Calculated properties

As measured, GaAsO4 (P3121) has a density of 4.2 g/cm³ (hexagonal, calculated from X-ray cell). We ran r²SCAN on α-quartz-type GaAsO4 (P3121) and found that its crystal density is 4.20 g/cm3, its decomposition energy (negative if stable) is -60 meV atom⁻¹ and its cohesive energy is 4.50 eV atom⁻¹.
We ran r²SCAN+U on OsMnCa<sub>2</sub>O<sub>6</sub> (P2<sub>1</sub>/c) and found that its volume per atom is 11.4 Å³ per atom.
We ran r²SCAN on SnCa<sub>2</sub>SrS<sub>4</sub> (P4/mmm) and found that its theoretical band gap is 0.39 eV.
When Sn<sub>2</sub>AlSr<sub>2</sub>Li (Pmc2<sub>1</sub>) is calculated with GGA-PBE, the formation enthalpy is -0.54 eV atom⁻¹.
We ran r²SCAN on Sn<sub>2</sub>HfO<sub>6</sub> (P2) and found that its volume per atom is 12.1 Å³ per atom.
We ran r²SCAN+rVV10 on CoCuCsF<sub>6</sub> (P2<sub>1</sub>) and found that its formation enthalpy is -2.36 eV atom⁻¹.
When CuBa<sub>3</sub>O<sub>5</sub> (I4/mcm) is calculated with r²SCAN, the magnetic moment per atom is 0.33 μB/atom.
Experiment gives ZnCaOS (P63mc) an optical gap of 4.5 eV (the peak of the host exciton's band, not its onset, at 10 K, by luminescence excitation spectroscopy, on a powder). When ZnCaOS (P6<sub>3</sub>mc) is calculated with HSE, the theoretical band gap is 3.96 eV.